Calculated properties

1. (100)-oriented NbWO4 surface [#119], 4.0 Å thick film: PBE calculated bandgap 0.00 eV
2. Ga2TeSe [P-3m1], sheet, 3 layers: PBEsol+D3 calculated bandgap 0.85 eV [expt.: GaTe0.5Se0.5 (alloy, monoclinic, C2/m): band gap = 1.8 eV (nanostructure, photoluminescence)]
3. delafossite CuRhO2 [R-3m], (11-20) surface, 4.6 Å film: PBEsol calculated bandgap 0.00 eV [expt.: bulk CuRhO2 (3-layer polytype, R-3m): band gap = 1.9 eV (powder, absorption edge in diffuse reflectance)]
4. Bi2ScAlO6 [#146]: HSE06 calculated bandgap 4.11 eV
5. InAlSeTe [#156], ultrathin sheet, 2 ML: optB88-vdW calculated bandgap 0.50 eV
6. AgBiS [Pnma]: PBEsol calculated bandgap 0.00 eV
7. TiS, (10-10) film, about 8 Å thick, with Te for the outermost S: HSEsol calculated bandgap 0.00 eV
8. Mg7SiN6 [#72]: PBE0@PBE calculated bandgap 3.29 eV
9. periclase (magnesium oxide), (001)-oriented surface, 17.0 Å thick film: HSE06@PBE calculated bandgap 5.15 eV [expt.: bulk MgO (rock salt, Fm-3m): band gap = 7.7 eV]
10. K2SeS2 [Cmc21]: r2SCAN+D3(BJ) calculated bandgap 1.33 eV
11. (11-20)-oriented NaInSe2 surface [#166], 6.0 Å thick film: PBEsol calculated bandgap 0.95 eV
12. MgZn4SSe4 [#160]: HSE06 calculated bandgap 2.61 eV
13. LiAgF2 [#122]: HSE06@PBE calculated bandgap 3.16 eV
14. indium arsenide, slab model of the (110) surface, ≈9 Å thick, As → P substitution at the outermost As sites: RPBE+D3(BJ) calculated bandgap 0.99 eV
15. (10-11)-oriented Mn4Cu surface [#166], 6.4 Å thick film: r2SCAN (remark: doubtful) calculated bandgap 0.00 eV
16. (11-20)-oriented PbGeCSi surface [#156], 3.8 Å thick film: LDA calculated bandgap 0.76 eV
17. (110)-oriented antifluorite sodium telluride surface, 12.9 Å thick film: LDA calculated bandgap 1.81 eV
18. tungstenite (tungsten disulfide) [#194], ultrathin sheet, 3 ML: HSE06@PBE calculated bandgap 1.73 eV [expt.: WS2 (2H, P63/mmc): optical gap = 1.99 eV (monolayer, film, photoluminescence)]
19. (100)-oriented Ti3MoN2 surface [#44], 4.1 Å thick film: PBEsol calculated bandgap 0.00 eV
20. SnSiO4 [#20]: HSEsol calculated bandgap 4.78 eV
21. CdSiAs2, (11-20) film, about 8 Å thick (on the ordered crystal's own axes), with Sb for the outermost As: PW91 calculated bandgap 0.24 eV
22. (10-10)-oriented MgIn5 surface [#189], 10.1 Å thick film: AM05 calculated bandgap 0.00 eV
23. (11-20)-oriented Ga2SiTe surface [#156], 8.3 Å thick film: HSE06+D3(BJ) calculated bandgap 1.42 eV
24. (010)-oriented RuNiSi2 surface [#31], 16.4 Å thick film: r2SCAN calculated bandgap 0.00 eV